With r2SCAN meta-GGA, we obtain for NbCuGa in Amm2 a cell volume per atom of 14 Å³ per atom. With GGA-PBE, we obtain for NiPdPt in P63mc a cell volume per atom of 14 Å³ per atom. With r2SCAN meta-GGA, we obtain for perovskite NdScO3 a cell volume per atom of 13 Å³ per atom. As measured, it has a volume of 12.91 Å³/atom (diffraction). Calculations on VFeB3 in Cmcm with GGA-PBE yield a cell volume per atom of 8 Å³ per atom. Calculations on PbFe2O4 in Ama2 with r²SCAN+U yield a cell volume per atom of 16 Å³ per atom. Calculations on NiTi3Te6 in P-31c (ISPIN = 1) with r2SCAN meta-GGA yield a cell volume per atom of 24 Å³ per atom. Calculations on Sr2MgMn2P2O2 in I4/mmm with r2SCAN meta-GGA yield a cell volume per atom of 17 Å³ per atom. Calculations on OsPS in P21/c with r2SCAN meta-GGA yield a cell volume per atom of 15 Å³ per atom.